LaLuRu2O6 (#146) was studied in PBEsol, where its net spin moment equals 0.20 μB per atom.
1T-Li2NiO2 (spin spiral with a rotation angle of 120°) was studied in PBEsol+U, where its net spin moment equals 0.00 μB per atom.
VClBr3 (#31) (under an applied pressure of 0.5 GPa) was studied in LDA, where its net spin moment equals 0.20 μB per atom.
Within WC, TiFeNi2 (#139) (with the lattice vectors of TiFePt2) (remark: doubtful) is found to have a net spin moment of 0.64 μB per atom.
Within r2SCAN, Co2PdSi2 (#156) is found to have a net spin moment of 0.28 μB per atom.
Pd9NiAg2 (#123) was studied in TM (remark: doubtful: the k-mesh, or the interpolation on it, may be too coarse), where its net spin moment equals 0.15 μB per atom.
Within r2SCAN, Cu3CdHfO6 (R3m) is found to have a net spin moment of 0.28 μB per atom.
WMnFeZn (#216) (with the lattice vectors of WMnFeAl) was studied in WC, where its net spin moment equals 0.22 μB per atom.
Within r²SCAN+SOC, YFe2 (Fd-3m) is found to have a net spin moment of 1.21 μB per atom. Experimentally, it has a saturation moment per atom of 0.9667 μB (4.2 K, saturation magnetization).
CrP2Se6 (#146) ((0001) in-plane biaxial strain of -3%) was studied in HSE06, where its net spin moment equals 0.23 μB per atom.
Within r²SCAN+rVV10, CrPt3S8 (#12) is found to have a net spin moment of 0.22 μB per atom.
Within PBEsol, UNiSn2 (P4/nmm) (remark: not the ground state) is found to have a net spin moment of 0.40 μB per atom.
Within LDA, Mn2Ir3Zn (P4/mmm) (remark: not the ground state) is found to have a net spin moment of 0.10 μB per atom.
CrIBr2 (#5) (ferromagnetic (100) planes stacked antiferromagnetically) was studied in TASK, where its net spin moment equals 0.00 μB per atom.
Within LDA, FeRh4AuGa2 (#123) ((001) in-plane biaxial strain of -3%) is found to have a net spin moment of 0.46 μB per atom.
Ca2V3O8 (#12) (+1.5% biaxial strain in (001), no Poisson relaxation) was studied in HSE06, where its net spin moment equals 0.23 μB per atom.